We ran LDA on ZrS₂ in No. 186 (+3% [112̄0] uniaxial strain) (remark: without LO-TO splitting) and found that its highest optical phonon frequency at Γ is 337 cm-1. In the lab, unstrained ZrS2 (1T trigonal, P-3m1) shows a highest zone-centre phonon of 334 cm⁻¹ (300 K, micro-Raman spectroscopy).

When Ru₂Al₃ in No. 139 is calculated with PBEsol (remark: without LO-TO splitting), the highest optical phonon frequency at Γ is 408 cm-1.

When Mg₂ZnCd₃Se₃Te₃ in No. 8 is calculated with HSE06 (remark: without LO-TO splitting), the highest optical phonon frequency at Γ is 243 cm-1.

We ran PET-MAD-S 1.6+D3(BJ) (machine-learned potential) on ScZn₃GaO₆ in No. 160 (remark: without LO-TO splitting) and found that its highest optical phonon frequency at Γ is 667 cm-1.

When HfSnO₄ in No. 15 ((100) biaxial strain, ε = +0.75%) is calculated with PBEsol (remark: without LO-TO splitting), the highest optical phonon frequency at Γ is 704 cm-1.

We ran optPBE-vdW on Cu₂AuIn in No. 123 (remark: without LO-TO splitting) and found that its highest optical phonon frequency at Γ is 171 cm-1.

When CaPd₃B in No. 99 is calculated with HSEsol (remark: without LO-TO splitting), the highest optical phonon frequency at Γ is 510 cm-1.

When CrB-type NbB in Cmcm (+4.5% shear strain between [001] and [010]) is calculated with PBEsol (remark: without LO-TO splitting), the highest optical phonon frequency at Γ is 652 cm-1.

We ran rVV10 on SnWS₄ in No. 187 (remark: without LO-TO splitting) and found that its highest optical phonon frequency at Γ is 389 cm-1.

We ran r²SCAN on K₂MgGeSe₄ in No. 121 ((110) biaxial strain, ε = +3.6%) (remark: without LO-TO splitting) and found that its highest optical phonon frequency at Γ is 292 cm-1.

We ran r²SCAN on chalcostibite CuSbS2 in Pnma (+1% uniaxial strain along [001]) (remark: without LO-TO splitting) and found that its highest optical phonon frequency at Γ is 340 cm-1. Measurements on CuSbS2 (orthorhombic chalcostibite, Pnma) find a highest zone-centre phonon of 332 cm⁻¹ (film, Raman spectroscopy).

We ran PBEsol on Sc₂RuCd₂ in No. 139 (fixed Sc₂RuZn₂ cell) (remark: without LO-TO splitting) and found that its highest optical phonon frequency at Γ is 336 cm-1.

We ran PBEsol on Nb₂V₃Al in No. 166 ((112̄0) biaxial strain, ε = +1.2%) (remark: without LO-TO splitting) and found that its highest optical phonon frequency at Γ is 442 cm-1.

We ran r²SCAN on YGaN₂ in No. 10 (fixed ScGaN₂ cell) (remark: without LO-TO splitting) and found that its highest optical phonon frequency at Γ is 847 cm-1.

When In4GaP3Sb2 in R3m (at 2 GPa) is calculated with r²SCAN (remark: without LO-TO splitting), the highest optical phonon frequency at Γ is 334 cm-1.

We ran r²SCAN on BeCdZn₂Te₄ in No. 8 (remark: without LO-TO splitting) and found that its highest optical phonon frequency at Γ is 436 cm-1.